Simulation summary

[HSE06+D3] Sr2SCl2 (space group P-3m1) (remark: without LO-TO splitting): highest-frequency Γ mode without LO–TO splitting = 236 cm⁻¹
[r2SCAN] Bi2Pd8PtNi (space group C2/m), 3 GPa (remark: without LO-TO splitting): highest-frequency Γ mode without LO–TO splitting = 203 cm⁻¹
[HSE06] Rh3V (space group Pm-3m), uniaxially strained by +1.5% along [111] (remark: without LO-TO splitting): highest-frequency Γ mode without LO–TO splitting = 255 cm⁻¹
[rVV10] BiAlSe3 (space group R3m) (remark: without LO-TO splitting): highest-frequency Γ mode without LO–TO splitting = 295 cm⁻¹
[PBEsol] ScNiCu (space group Cmcm) (remark: without LO-TO splitting): highest-frequency Γ mode without LO–TO splitting = 264 cm⁻¹
[MACE-MPA-0 (machine-learned potential)] zeta-Nb2O5 (remark: without LO-TO splitting): highest-frequency Γ mode without LO–TO splitting = 889 cm⁻¹; vs measured: highest zone-centre phonon 935 cm⁻¹ (B, 298 K)
[r2SCAN] alpha-MgSO4 (remark: without LO-TO splitting): highest-frequency Γ mode without LO–TO splitting = 1244 cm⁻¹; vs measured: MgSO4 (Pnma): highest zone-centre phonon 1256 cm⁻¹ (powder, Raman spectroscopy)
[PET-OMAD-S (machine-learned potential)] PdSb2 (space group Pnnm) (remark: without LO-TO splitting): highest-frequency Γ mode without LO–TO splitting = 205 cm⁻¹
[r²SCAN+D3(BJ)] Pb2ZrS5Se (space group P3m1) (remark: without LO-TO splitting): highest-frequency Γ mode without LO–TO splitting = 317 cm⁻¹
[MACE-MPA-0 (machine-learned potential)] Pd5Fe4 (space group I4/mmm) (remark: without LO-TO splitting): highest-frequency Γ mode without LO–TO splitting = 211 cm⁻¹
[r2SCAN] MgAu2ZnSn (space group P3m1) (remark: without LO-TO splitting): highest-frequency Γ mode without LO–TO splitting = 242 cm⁻¹
[r2SCAN] GaInMg4As2N8 (space group Pm) (remark: without LO-TO splitting): highest-frequency Γ mode without LO–TO splitting = 791 cm⁻¹
[r2SCAN] InKS3 (space group Cmc21) (remark: without LO-TO splitting): highest-frequency Γ mode without LO–TO splitting = 458 cm⁻¹
[HSE06] AgSbF6 (space group R-3), 12 GPa (remark: without LO-TO splitting): highest-frequency Γ mode without LO–TO splitting = 689 cm⁻¹
[PBEsol] YSn (space group Cmcm) (remark: without LO-TO splitting): highest-frequency Γ mode without LO–TO splitting = 180 cm⁻¹
[PET-OMat-S+D3(BJ) (machine-learned potential)] ZrHfS3Se (space group Pm), uniaxially strained by +2% along [001] (remark: without LO-TO splitting): highest-frequency Γ mode without LO–TO splitting = 316 cm⁻¹